Calculated properties

1. ScAlO3 [No. 8]: DFT (PBEsol) (remark: doubtful) harmonic average of the effective mass of holes over crystal directions 1.703 m_0
2. Li8GeO6 [No. 185]: MACE-MPA-0 (machine-learned potential) mean atomic volume 9.7 Å3/atom [measured: volume = 9.37 Å³/atom (diffraction)]
3. ordered HfSe1.5S0.5, sheet, uniaxial Δa/a_0 = +1.6% at fixed transverse dimensions, with a the shortest lattice vector: revTPSS electron effective mass 0.33 m_0
4. Sr2ZrSnO6 [No. 87]: DFT (r2SCAN) calculated minimum direct energy gap 4.814 eV
5. VCr2Sn [No. 40]: DFT (PBE) mean atomic volume 14.8 Å3/atom
6. Au2ClBr [P4/mmm]: r2SCAN+D3(BJ) mean atomic volume 20.7 Å3/atom
7. LuGa2AlS6 [No. 146], (0001) in-plane biaxial strain of +1.5%: rev-vdW-DF2 electron effective mass 0.20 m_0
8. CSi7 [No. 6]: PET-OMAD-S (machine-learned potential) θ_D from the mean sound velocity 621.5 K
9. fcc Ni: DFT (PBE) near-Fermi-level density of states (DOS, window half-width ≈ 0.2 eV) 1.626 states/eV per atom, Fermi-surface average of v_F 2.919 10⁵ m/s, spin polarisation in the vicinity of the Fermi level -78.95 %, G_VRH 95.84 GPa, polycrystalline Young's modulus (Hill) 247.5 GPa, elastic constant C11 277.9 GPa [measured: shear modulus = 80 GPa, Young's modulus = 207 GPa (bulk), C11 = 246.5 GPa (single crystal, 293 K, adiabatic)]
10. 2H-NbS2, P = 6 GPa: DFT (PBE) near-Fermi-level density of states (DOS, window half-width ≈ 0.2 eV) 0.834 states/eV per atom
11. NaBiTi2O6 [No. 99], P = 4 GPa: SevenNet-0 (machine-learned potential) mean atomic volume 12.2 Å3/atom
12. LaAgSb2 [No. 129]: DFT (PBEsol) ρ 7.979 g/cm^3, average nearest-neighbor distance ⟨d_NN⟩ 3.004 Å, lattice parameter along the a axis 4.378 Å, c-axis length 10.65 Å, mean distance d_avg of the 12 nearest atoms from the La site 3.376 Å [measured: a = 4.394, c = 10.868 Å (tetragonal layered, single crystal, 240 K, single-crystal X-ray diffraction)]
13. face-centered cubic Pd: DFT (r2SCAN) bulk modulus 185 GPa [measured: bulk modulus = 193 GPa (compressibility)]
14. CdZnS2 [P3m1], P3m1 order with 38% unlike pairs: Stillinger-Weber (force field) mean atomic volume 22.1 Å3/atom
15. BaCaHfZrO6 [No. 82], (100) in-plane biaxial strain of -0.5%: DFT (r2SCAN) electron effective mass 1.21 m_0
16. hexagonal close-packed La, (0001) in-plane biaxial strain of +2%: DFT (LDA) mean atomic volume 33.3 Å3/atom [measured: unstrained La (Fm-3m): volume = 37.30 Å³/atom (diffraction)]
17. Au2S [Pn-3m], at 1.5 GPa: AM05 mean atomic volume 23.6 Å3/atom [measured: Au2S (Pn-3m) at ambient pressure: volume = 21.09 Å³/atom (diffraction)]
18. TiCrC2 [No. 227]: revPBE near-Fermi-level density of states (DOS, window half-width ≈ 0.4 eV) 0.609 states/eV per atom, spin polarisation in the vicinity of the Fermi level 31.61 %, max. atomic spin moment m_s 0.960 Bohr magnetons
19. stannite-type Cu2ZnSiSe4: DFT (LDA) calculated minimum direct energy gap 0.420 eV [measured: Cu2ZnSiSe4 (wurtz-stannite, Pmn21): smallest direct gap = 2.35 eV (300 K)]
20. LiCaN [No. 62], (001) in-plane biaxial strain of -1%: DFT (PBEsol) ΔE vs. the undeformed cell 1.474 meV per atom, direction-averaged in-plane stress σ_ip (positive for tension) -1.495 GPa
21. ordered Ge0.25Si0.75 [No. 25]: DFT (PBEsol) (remark: doubtful) electron effective mass 0.33 m_0
22. RbAgF3 [No. 221], starting from the Pm-3m structure: DFT (r2SCAN) bulk modulus 69 GPa
23. Ag2CuSn [No. 11], (001) in-plane biaxial strain of +1%: DFT (PBEsol) mean atomic volume 16.8 Å3/atom
24. Au2HgInSn [No. 187]: PBE+D3(BJ) E_form -0.10 eV atom⁻¹
25. ordered Mg0.5Zn0.5O [No. 6], (001) in-plane biaxial strain of -2.25%: MACE-MPA-0+D3(BJ) (machine-learned potential) mean atomic volume 11.7 Å3/atom
26. MoO3, sheet: DFT (PBE) harmonic average of the effective mass of holes over crystal directions 1.252 m_0
27. Zn2GaAl3O8 [No. 8]: HSE06@PBE calculated energy gap 4.04 eV
28. Ge2SbAuTe5 [No. 156], (0001) in-plane biaxial strain of -1%: PET-OMat-S (machine-learned potential) ΔE vs. the undeformed cell 0.927 meV per atom, direction-averaged in-plane stress σ_ip (positive for tension) -0.511 GPa
29. In2AlBSb4 [No. 8]: PET-OMAD-S (machine-learned potential) G_VRH 23.51 GPa, polycrystalline Young's modulus (Hill) 61.21 GPa, ν_H 0.302, empirical-model Hv 3.550 GPa, longitudinal wave speed c_L in a polycrystal 3.874 km/s, polycrystalline transverse sound velocity 2.064 km/s
30. beta-NaS [No. 194]: DFT (PBE) mean atomic volume 22.6 Å3/atom [measured: NaS (R-3m): volume = 26.23 Å³/atom (diffraction)]
31. Ba2MnO3 [No. 15]: DFT (r2SCAN) max. atomic spin moment m_s 4.260 Bohr magnetons
32. Ta2NbC3 [No. 139], sheared by +1.5% between the [100] and [001] axes: PET-OMAD-S (machine-learned potential) ΔE vs. the undeformed cell 0.829 meV per atom, τ 1.630 GPa